{"formula": "BP", "sg": "P-6m2", "xc": "HSE06", "calculated E_g (direct) [eV]": 1.211, "expt.": "BP (F-43m): smallest direct gap = 4.25 eV (film, photo- and electroreflectance)"}
{"formula": "Ga3AlO6", "sg": "#8", "case": "-3% (001) biaxial strain", "xc": "HSE06@PBE", "calculated E_g (direct) [eV]": 4.775, "expt.": "Al0.5Ga1.5O3 (alloy, monoclinic beta, C2/m): band gap = 5.15 eV (film, XPS energy loss onset)"}
{"formula": "Zn2SSe", "sg": "#156", "xc": "HSE06@PBE", "calculated E_g (direct) [eV]": 2.575}
{"formula": "alpha-TeO2", "sg": "P41212", "case": "-1.5% biaxial strain in the (100) plane", "xc": "PBEsol", "calculated E_g (direct) [eV]": 2.917, "expt.": "unstrained TeO2 (alpha-TeO2 (paratellurite), P41212): smallest direct gap = 3.79 eV (powder, diffuse reflectance spectroscopy)"}